{"compound": "rhombohedral V₂RhC", "space_group": "R3m", "method": "r2SCAN", "formation enthalpy [eV atom⁻¹]": -0.6}
{"compound": "K2ZnO2", "space_group": "I4/mmm", "method": "OFR2", "V/N [Å³ per atom]": 20}
{"compound": "rhombohedral ordered GeS₀.₈Te₀.₂", "space_group": "R3̄m", "method": "HISS", "theoretical band gap [eV]": 0.5}
{"compound": "orthorhombic RhGaS", "space_group": "Pmn2₁", "method": "r2SCAN", "V/N [Å³ per atom]": 16}
{"compound": "hexagonal CuZnAs", "space_group": "P6₃mc", "method": "HSE06", "formation enthalpy [eV atom⁻¹]": -0.2}
{"compound": "rhombohedral gallium(III) sulfide (Ga₂S₃)", "space_group": "R3̄c", "method": "PBEsol", "V/N [Å³ per atom]": 18, "measured": "Ga2S3 (Cc): volume 21.34 Å³/atom (294 K, diffraction)"}
{"compound": "rhombohedral CdPbF₆", "space_group": "R3̄", "method": "PBEsol", "V/N [Å³ per atom]": 16}
{"compound": "monoclinic Sr₂CaPt₃Si₆", "space_group": "C2/m", "method": "r2SCAN", "mean density of states in a window of roughly ±0.4 eV centred on E_F [states/eV per atom]": 0.283}
{"compound": "NbS", "space_group": "Pm-3m", "method": "HSE06", "V/N [Å³ per atom]": 18, "measured": "NbS (P-6m2): volume 15.55 Å³/atom (diffraction)"}
{"compound": "orthorhombic CaIr₂C₂", "space_group": "Fddd", "method": "PBEsol", "formation enthalpy [eV atom⁻¹]": 0.1}
{"compound": "trigonal W₂CrSi₂C₅", "space_group": "P3m1", "method": "rSCAN", "magnetic moment [Bohr magnetons per atom]": 0.2}
{"compound": "rhombohedral Na₂SnGeCl₆", "space_group": "R3", "method": "r2SCAN", "lattice parameter a [Å]": 7.298, "density [g/cm³]": 2.472, "mean nearest-neighbour distance [Å]": 2.531, "shortest Sn–neighbor distance in the first coordination shell [Å]": 2.568, "longest Sn bond length in the first coordination shell [Å]": 2.568}
{"compound": "monoclinic In₄N₃As", "space_group": "Pm", "method": "r²SCAN+SOC", "mean density of states in a window of roughly ±0.2 eV centred on E_F [states/eV per atom]": 0.084}
{"compound": "monoclinic BaSr₃Mg₂Sb₄", "space_group": "Cm", "method": "MS1", "V/N [Å³ per atom]": 36}
{"compound": "monoclinic Rb₂PdSeS", "space_group": "C2/m", "method": "LDA", "remark": "doubtful", "electron band mass [m₀]": 0.66}
{"compound": "orthorhombic ordered In₀.₅Ga₀.₅S", "space_group": "Pmn2₁", "method": "r²SCAN+D4", "formation enthalpy [eV atom⁻¹]": -0.8}
{"compound": "ScCa2BiO6", "space_group": "R3", "system": "+1.12% shear strain between [0001] and [11-20]", "method": "r2SCAN", "remark": "without LO-TO splitting", "highest Γ-point phonon frequency [1/cm]": 675}
{"compound": "cubic boron arsenide", "system": "at 12 GPa", "method": "GFN1-xTB (tight binding)", "theoretical direct band gap [eV]": 3.712, "measured": "BAs (F-43m) at ambient pressure: smallest direct gap 4.12 eV (298 K, ellipsometry)"}
{"compound": "monoclinic CsRb₃AuI₂Cl", "space_group": "Pm", "method": "PBEsol", "formation enthalpy [eV atom⁻¹]": -1.3}
{"compound": "monoclinic Mg₂VO₃", "space_group": "C2/m", "method": "r2SCAN", "θ_D^el [K]": 842.0}
{"compound": "hexagonal ReOs₇", "space_group": "P6̄m2", "method": "WC", "mean density of states in a window of roughly ±0.4 eV centred on E_F [states/eV per atom]": 0.573}
{"compound": "triclinic Hf₂ZrTiS₄Se₄", "space_group": "P1", "method": "rVV10", "remark": "doubtful: the gap is so narrow that the bands may be inverted", "harmonic average of the effective mass of holes over crystal directions [m₀]": 0.253}
{"compound": "CaSiN2", "space_group": "I-42d", "method": "r2SCAN", "harmonic average of the effective mass of holes over crystal directions [m₀]": 1.313}
{"compound": "cubic Sr₃InO", "space_group": "Pm3̄m", "system": "biaxially strained by -1% in the (001) plane", "method": "revTPSS", "mean density of states in a window of roughly ±0.2 eV centred on E_F [states/eV per atom]": 0.920, "elastic strain energy [meV per atom]": 0.646, "direction-averaged in-plane stress σ_ip (positive for tension) [GPa]": -0.396}
{"compound": "monoclinic Sr₂GaBiO₆", "space_group": "C2/m", "system": "at the lattice parameters of Sr₂AuBiO₆", "method": "PBEsol", "remark": "without LO-TO splitting", "highest Γ-point phonon frequency [1/cm]": 651}
{"compound": "tetragonal ordered Ta₀.₅Nb₁.₅Se", "space_group": "P4mm", "system": "biaxially strained by +3% in the (001) plane", "method": "LDA", "mean density of states in a window of roughly ±0.2 eV centred on E_F [states/eV per atom]": 0.516, "elastic strain energy [meV per atom]": 34.89, "direction-averaged in-plane stress σ_ip (positive for tension) [GPa]": 9.809}
{"compound": "orthorhombic MgCd₄S₂Se₃", "space_group": "Imm2", "system": "biaxially strained by +1.5% in the (001) plane", "method": "r2SCAN", "ε(0)": 9}
{"compound": "tetragonal LaTi₂Mn₃", "space_group": "P4/mmm", "method": "PBEsol", "V/N [Å³ per atom]": 16}
{"compound": "ZrTiSe4Br4", "space_group": "C2", "method": "rVV10", "formation enthalpy [eV atom⁻¹]": -1.1}
{"compound": "tetragonal TiPd₃Zn₂", "space_group": "P4/mmm", "method": "PBEsol", "V/N [Å³ per atom]": 14}
{"compound": "cubic Ti₂WPt", "space_group": "Fm3̄m", "method": "r2SCAN", "remark": "doubtful", "mean density of states in a window of roughly ±0.2 eV centred on E_F [states/eV per atom]": 0.239}
{"compound": "CuPtF6", "space_group": "R-3", "method": "r2SCAN", "lattice parameter a [Å]": 4.943, "c [Å]": 13.75, "density [g/cm³]": 6.379, "mean nearest-neighbour distance [Å]": 1.957, "shortest Pt–neighbor distance in the first coordination shell [Å]": 1.952, "longest Pt bond length in the first coordination shell [Å]": 1.952}